Calculated properties

formula	symmetry	case	theory	remark	result	expt.
CuPt-ordered GaP₀.₅As₀.₅	-	-1% axial strain in the [11-20] direction	revPBE+D3(BJ)	-	theoretical E_gap 0.7 eV	unstrained GaP0.5As0.5 (alloy, F-43m): band gap 2.0 eV (300 K)
HfWN	Cmmm	-	PW91	doubtful: it includes the strain energy of another functional's geometry	E_f -0.6 eV/atom	-
Mg₂AsI	R3m	-	PET-MAD-S 1.6 (machine-learned potential)	without LO-TO splitting	highest Γ-point phonon frequency 358 cm-1	-
PdPtTe₂Se₂	P2/m	-	DFT (PBEsol)	-	E_f -0.4 eV/atom	-
NbAg	P6₃/mmc	at the lattice parameters of NbCu	DFT (PBEsol)	-	mean nearest-neighbour distance 2.452 Å; average Ag-site bond length (8 nearest neighbors) 2.513 Å	-
Cd₃Bi₂S₂Cl₈	C2/m	-	HSE06@PBE	-	theoretical smallest direct gap 3.819 eV	-
ZrPtSe₄	-	sheet	DFT (PBE)	-	ionization potential 5.2 eV	-
Sr2HfTiO6	I4/m	+0.75% biaxial strain in the (001) plane	DFT (PBE)	-	mean atomic volume 13 Å³/atom	-
MnS	R-3m	-	DFT (PBEsol)	-	mean atomic volume 16 Å³/atom	MnS (F-43m): volume 21.95 Å³/atom (diffraction)
Te (tellurium)	Pm-3m	-	DFT (PBE)	-	mean atomic volume 33 Å³/atom	Te (P3121): volume 33.99 Å³/atom (diffraction)
CoNiI₄	C2/m	-	vdW-DF-C09	-	electronic density of states near the Fermi level (within about 0.2 eV) 0.802 states/eV per atom; spin polarisation near the Fermi level 33.90 %; maximum local spin moment 1.133 μ_B	-
Sc₃Fe₂AlO₉	Cmmm	-	DFT (PBEsol)	-	crystallographic density Dx 4.800 g/cm3; mean nearest-neighbour distance 1.902 Å; unit-cell parameter a 5.087 Å; lattice parameter b 15.62 Å; cell parameter along the c axis 3.635 Å; average Sc-site bond length (12 nearest neighbors) 2.558 Å	-